Simulation summary

Task: estimate the PBE result for Al5P4Sb (space group I-4) (remark: doubtful: it includes the strain energy of another functional's geometry).
Answer: energy of formation -0.51 eV/atom

Task: estimate the PBE result for Ba2Ni2Cd (space group C2/c).
Answer: volume 26.3 Å³/atom

Task: estimate the PBE result for B2 NaBr (remark: without LO-TO splitting).
Answer: top optical phonon 57 cm-1
In experiments on NaBr (Fm-3m), the highest zone-centre phonon is 135 cm⁻¹ (film, far-infrared transmission).

Q: What does SevenNet-0 (machine-learned potential) give for MnMoCN (space group P-6m2)?
A: The energy of formation is -0.14 eV/atom.

Task: estimate the MS2 result for InAg3Li4S4 (space group P-43m).
Answer: mean electron mass 0.69 m_e

Q: What does MS2 give for ScVNb2O8 (space group C222) (remark: doubtful: it includes the strain energy of another functional's geometry)?
A: The energy of formation is -2.97 eV/atom.

Q: What does PBE give for chalcopyrite-type ZnSnP2?
A: The elastic constant C13 is 47.34 GPa, the elastic constant C33 is 101.6 GPa, the elastic constant C44 is 50.79 GPa, the Poisson's ratio (Hill average) is 0.250, the longitudinal speed of sound in a polycrystal is 5.156 km/s and the transverse speed of sound in a polycrystal is 2.978 km/s.

Q: What does r2SCAN give for ZrSi4GeN8 (space group I-4) (+1.6% biaxial strain in the (001) plane)?
A: The strain normal to the (001) plane is -2.673 %.

Task: estimate the rev-vdW-DF2 result for Sc2IrCoO6 (space group P4mm).
Answer: energy of formation -1.78 eV/atom

Task: estimate the PBEsol result for stannite-type Cu2CdSnSe4 (uniaxially strained by +1% along [110]).
Answer: energy relative to the unstrained cell 0.424 meV/atom and uniaxial stress, positive in tension 0.623 GPa

Q: What does r2SCAN give for TaNbSi2 (space group R-3m) (4 GPa)?
A: The lattice constant a is 3.604 Å, the lattice constant c is 17.62 Å, the density is 8.296 g/cm³, the mean distance to the nearest neighbour is 2.545 Å, the shortest distance from Si to its first shell of neighbours is 2.544 Å and the longest distance from Si to its first shell of neighbours is 2.549 Å.

Q: What does PBE give for tistarite (Ti2O3) (uniaxially strained by +1% along [11-20])?
A: The volume is 10.6 Å³/atom.
Experiment gives unstrained Ti2O3 (R-3c) a volume of 10.53 Å³/atom (diffraction).

Task: estimate the PBE result for CaF2-type NiSi2 (sheared by +5.4% between the [001] and [110] axes).
Answer: density of states within about 0.2 eV of the Fermi level 0.313 states/eV per atom, mean Fermi velocity 6.375 10⁵ m/s, energy relative to the unstrained cell 8.322 meV/atom and shear stress 3.759 GPa

Q: What does r2SCAN+D3(BJ) give for NbWMoS6 (space group Cm) ((010)-plane biaxial strain: +3%, cell clamped out of plane)?
A: The mean distance to the nearest neighbour is 2.422 Å, the shortest distance from Mo to its first shell of neighbours is 2.417 Å and the longest distance from Mo to its first shell of neighbours is 2.431 Å.

Q: What does HSE06@PBE give for Ge2Sn2S3Se (space group Pm) (remark: doubtful: the gap is so narrow that the bands may be crossed or inverted)?
A: The calculated band gap is 0.06 eV.

Q: What does PBEsol give for Nb4CN3 (space group R-3m)?
A: The energy of formation is -1.08 eV/atom.